## InGa2Al (P4/mmm)
WC results
average volume per atom: 19.5 Å^3/atom

## AlRhF6 (R-3)
PBEsol results
static dielectric constant ε0: 5.3

## cubic calcium zirconium hexafluoride, +1.6% isotropic strain within the (001) plane
r²SCAN results
volumetric mass density: 2.546 g cm⁻³
average nearest-neighbor distance: 2.050 Å
minimum first-shell distance around Ca: 2.242 Å
maximum first-shell Ca–neighbour separation r_max: 2.308 Å
strain perpendicular to the (001) plane: -0.208 %

## Au4SnIn (Cmmm)
LDA results
remark: doubtful: it relaxed to a cell whose proportions differ from the given one's by over 8%
mean density of states in a window of roughly ±0.2 eV centred on EF: 0.307 states/eV per atom

## β-silver aluminium oxide, [001] axis strained uniaxially by +3%
r²SCAN results
average volume per atom: 12.8 Å^3/atom
measured: unstrained AgAlO2 (Pna21): volume 12.73 Å³/atom (diffraction)

## rhombohedral barium bismuth oxide, +0.75% isotropic strain within the (11-20) plane
LDA results
remark: doubtful: the cells may differ in a second way, such as a distortion that only some of them made, so their differences needn't come from the stated change
strain-induced change in total energy: -3.441 meV atom⁻¹

## Ba2MgInAl6 (C222)
BEEF-vdW results
formation energy: -0.23 eV atom⁻¹

## TiSi3O8 (Cmmm)
evGW0@r2SCAN results
calculated minimum direct energy gap: 4.731 eV

## In3AlAs2Sb2 (Pmm2)
PBEsol results
formation energy: -0.14 eV atom⁻¹

## GaAlO2 (R-3m), [1-100] axis strained uniaxially by +1.2%
PBEsol results
remark: without LO-TO splitting
ω_max(Γ): 693 cm⁻¹

## MgZn3Se4 (P-43m)
HSE06 results
calculated minimum direct energy gap: 2.601 eV
hole conductivity effective mass (directional harmonic mean): 0.340 m_0
Hill-averaged shear modulus GH: 25.08 GPa
Hill Young's modulus EH: 65.90 GPa
elastic stiffness c11: 79.69 GPa
elastic stiffness c12: 48.78 GPa

## V2Os3 (I4/mmm)
AM05 results
calculated energy gap: 0.00 eV

## Cd2HgMnS4 (R3m)
TM results
remark: not the ground state; doubtful: it includes the strain energy of another functional's geometry
formation energy: -0.46 eV atom⁻¹

## Al2PSb (R3m), external pressure of 1 GPa
HSE06 results
calculated energy gap: 0.92 eV

## LaInGaSn (Pmmm)
r²SCAN results
average volume per atom: 25.6 Å^3/atom

## Mg2Cd3S4Se (R3m), +1.5% isotropic strain within the (10-10) plane
HSE06 results
lattice parameter a: 4.104 Å
unit cell dimension c: 51.47 Å
volumetric mass density: 3.877 g cm⁻³
average nearest-neighbor distance: 2.523 Å
minimum first-shell distance around S: 2.469 Å
maximum first-shell S–neighbour separation r_max: 2.570 Å

## TaNbPt2S6Se2 (Cm)
GFN1-xTB (tight binding) results
mean density of states in a window of roughly ±0.4 eV centred on EF: 0.514 states/eV per atom

## tantalum(V) oxide (Cmmm), external pressure of 3 GPa
SevenNet-0 (machine-learned potential) results
average volume per atom: 14.0 Å^3/atom
measured: Ta2O5 (Pmmm) at ambient pressure: volume 12.73 Å³/atom (diffraction)

## Ga2AlB2N5 (R3m)
PBEsol results
hole conductivity effective mass (directional harmonic mean): 0.716 m_0
Hill-averaged shear modulus GH: 105.3 GPa
Hill Young's modulus EH: 274.6 GPa
elastic stiffness c11: 346.6 GPa
elastic stiffness c12: 203.8 GPa

## MgZr3Zn2NiAl2 (Amm2)
PBEsol results
θD from the mean sound velocity: 451.1 K

## InGaAl3N5 (R3m)
r2SCAN+rVV10 results
average electron effective mass: 0.26 m_0

## Ga5N3Sb2 (R3m)
r²SCAN results
average volume per atom: 17.0 Å^3/atom

## La3Au (P4/mmm)
PET-OMat-S (machine-learned potential) results
lowest Γ-point phonon frequency excluding acoustic modes (imaginary reported as negative): 46.98 cm⁻¹

## SrYNO (P4/mmm)
PBEsol results
hole conductivity effective mass (directional harmonic mean): 0.240 m_0
Hill-averaged shear modulus GH: 90.20 GPa
Hill Young's modulus EH: 219.2 GPa
elastic stiffness c11: 267.7 GPa
elastic stiffness c12: 86.20 GPa

## 8H-SiC (P63mc), -3% uniaxial strain along [1-100]
PBEsol results
remark: without LO-TO splitting
ω_max(Γ): 956 cm⁻¹
measured: unstrained SiC (3-layer polytype, F-43m): highest zone-centre phonon 795 cm⁻¹ (Raman)

## RbH2PO3S (Cm)
PBEsol results
lowest Γ-point phonon frequency excluding acoustic modes (imaginary reported as negative): 72.88 cm⁻¹

## La2PdIrIn4 (Amm2)
HSE06 results
formation energy: -0.77 eV atom⁻¹

## Ti5Te (Cmmm), at 8 GPa
MACE-MPA-0 (machine-learned potential) results
remark: without LO-TO splitting
ω_max(Γ): 263 cm⁻¹

## chalcopyrite silver aluminum ditelluride, -1.6% isotropic strain within the (110) plane
AM05 results
strain-induced change in total energy: 3.870 meV atom⁻¹
average in-plane normal stress (+ tensile, − compressive): -1.274 GPa

## BaCu2S2 (I4_1/amd)
r²SCAN results
average volume per atom: 25.0 Å^3/atom
measured: BaCu2S2 (Pnma): volume 19.51 Å³/atom (diffraction)

## KNa2TlBr3Cl (Pm)
PET-OMat-S+D3(BJ) (machine-learned potential) results
transverse elastic wave velocity in the polycrystal: 1.597 km s⁻¹
θD from the mean sound velocity: 171.5 K

## Au3Cd (Pm-3m)
optB88-vdW results
average volume per atom: 18.6 Å^3/atom
measured: Au3Cd (P4/mmm): volume 17.46 Å³/atom (diffraction)